According to DFT-PBE, LiTi₃O₄ (Cmmm, #65) (at 10 gigapascals) has a theoretical band gap of 0.00 eV.
According to DFT-PBEsol, RuCoNi2Ge4 (Pm) has a lattice constant a of 8.217 Å, a lattice constant b of 3.175 Å, a lattice constant c of 8.254 Å, a density of 8.803 g/cm³, a mean distance to the nearest neighbour of 2.353 Å and a β of the conventional cell of 95.76 °.
At the HSE06@PBE level, Cs2AgYCl6 (Fm-3m) shows a theoretical band gap of 5.48 eV.
In the lab, unstrained MnPS3 (C2/m) shows an ordered moment of 4.43 μB (for Mn, by neutron diffraction). At the DFT (LDA) level, MnPS3 (C2/m) (+0.8% biaxial strain in the (001) plane) shows a largest spin moment on one atom of 4.176 μB.
At the DFT-PBEsol level, BaHF (F4̄3m, #216) shows a bulk modulus of 46 GPa.
Experiment gives SnO2 (P42/mnm) a band gap of 3.6 eV (n-type). According to HSE06@PBE, rutile SnO₂ (under biaxial strain of +0.5% in the (001) plane) has a theoretical smallest direct gap of 2.296 eV.
At the DFT-r2SCAN level, CdMn₂GeO₅ (P4/nmm, #129) shows a largest spin moment on one atom of 4.550 μB.
At the MACE-MPA-0 (machine-learned potential) level, ordered Cd₀.₅Zn₀.₅O (R3m, #160) shows a volume of 14.6 Å³ per atom.
In the lab, unstrained PbO (phase not stated) shows a band gap of 2.8 eV. At the GLLB-SC level, PbO (Pmn21) (-1.6% biaxial strain in the (010) plane) shows a theoretical band gap of 3.25 eV.
When unstrained Ge3N4 (P63/m) is measured, a = 8.038, c = 3.074 Å (powder). When unstrained Ge3N4 (phase not stated) is measured, the density is 5.2 g/cm³. At the DFT-PBEsol level, beta-Ge₃N₄ (under biaxial strain of -1.5% in the (0001) plane) shows a lattice constant a of 7.972 Å, a lattice constant c of 3.123 Å, a density of 5.293 g/cm³, a mean distance to the nearest neighbour of 1.833 Å, a shortest distance from Ge to its first shell of neighbours of 1.826 Å and a longest distance from Ge to its first shell of neighbours of 1.844 Å.
According to DFT-PBE, Li3In (I4/mmm) has a density of states within about 0.2 eV of the Fermi level of 0.381 states/eV per atom, a mean Fermi velocity of 6.995 10⁵ m/s, an elastic constant C11 of 24.86 GPa, an elastic constant C12 of 24.87 GPa, an elastic constant C13 of 22.56 GPa and an elastic constant C33 of 27.20 GPa.
According to DFT-PBE, GaAl₂P₃ (P3m1, #156) has an electron effective mass of 0.35 electron masses.
According to HSE06@PBE, ZrSiO₄ (P2₁2₁2, #18) has a theoretical smallest direct gap of 5.239 eV.
At the PBE+U level, CsK₂CrO₃ (Cmcm, #63) shows a volume of 20.5 Å³ per atom.
At the DFT-PBE level, Ba₂BiNbO₆ (P4/mmm, #123) shows a volume of 16.4 Å³ per atom.
At the DFT-PBEsol level, cubic Ba₂BiTaO₆ (Fm3̄m, #225) (under biaxial strain of +0.5% in the (110) plane) shows a density of 7.932 g/cm³, a mean distance to the nearest neighbour of 2.228 Å, a shortest distance from Bi to its first shell of neighbours of 2.309 Å, a longest distance from Bi to its first shell of neighbours of 2.323 Å and a strain normal to the (110) plane of -0.478 %.